Calculated properties

Mg2Zn3O5 (Cm), +0.5% uniaxial strain along [100]
functional: SevenNet-l3i5 (machine-learned potential)
energy relative to the unstrained cell: 0.148 meV/atom
uniaxial stress, positive in tension: 0.770 GPa

FeNiB8 (C2/m)
functional: PBEsol
density: 4.482 g/cm³
mean distance to the nearest neighbour: 1.753 Å
lattice constant a: 6.971 Å
lattice constant b: 3.027 Å
lattice constant c: 7.116 Å
β of the conventional cell: 97.11 °

Fe3Al2O6 (Pnnm)
functional: PBE+U
lattice constant a: 5.016 Å
lattice constant b: 5.846 Å
lattice constant c: 8.942 Å

iron(II) selenide (Cmme), (001)-plane biaxial strain: +0.5%
functional: rev-vdW-DF2
volume: 18.4 Å³ per atom
measured: unstrained FeSe (P4/nmm): volume 19.65 Å³/atom (293 K, diffraction)